DFT results

Formula, Symmetry, Case, Functional, Calculated band gap [eV], experiment
BiSbTe₃, "C2/m, no. 12", -, HSE06, 0.35, -
ordered ZnSe₀.₅S₀.₅, "P4̄m2, no. 115", -, HSE06@PBE, 2.50, -
1T-HfS₂, -, "two-dimensional structure, 1 ML", LDA, 1.01, bulk HfS2 (P-3m1): band gap = 2.0 eV (indirect)
SnS₂, "Fd3̄m, no. 227", "(001)-oriented surface, 7.9 Å slab", LDA, 0.79, "bulk SnS2 (berndtite, P-3m1): band gap = 2.1 eV"
beta1-NiZn, "P4/mmm, no. 123", "(110)-oriented surface, 11.3 Å slab", PBEsol, 0.00, -
ordered Mg₀.₅Zn₀.₅O, "R3m, no. 160", -, HSE06@PBE, 3.35, Mg0.5Zn0.5O (alloy): band gap = 4.5 eV (film)
ordered In₀.₅Al₀.₅N, "I4̄2d, no. 122", -, PBE0@PBE, 3.13, "In0.5Al0.5N (alloy, wurtzite, P63mc): optical gap = 2.56 eV (film, sputtered on sapphire, degenerate n-type 10^20-10^21 cm-3, Burstein-Moss shifted)"
SnGeO4, P21/c, "(010) surface, 9.4 Å film", r²SCAN, 2.00, -
Bi₂OS₂, "P4/nmm, no. 129", "two-dimensional structure, 2 ML", optB86b-vdW, 0.65, "bulk Bi2OS2 (tetragonal layered, CeOBiS2 type, P4/nmm): band gap = 0.99 eV (powder, diffuse reflectance)"
CaHfIrZn, F-43m, "(110) surface, 4.7 Å film", RPBE, 0.00, -
Sn3SSe5, Cm, "sheet, 2 layers", HSE06@PBE, 1.36, "bulk Sn3SSe5 (alloy, P-3m1): optical gap = 1.41 eV (300 K, piezoreflectance)"
Al2PAs, P3m1, "(11-20) surface, 7.9 Å film", GLLB-SC, 3.12, -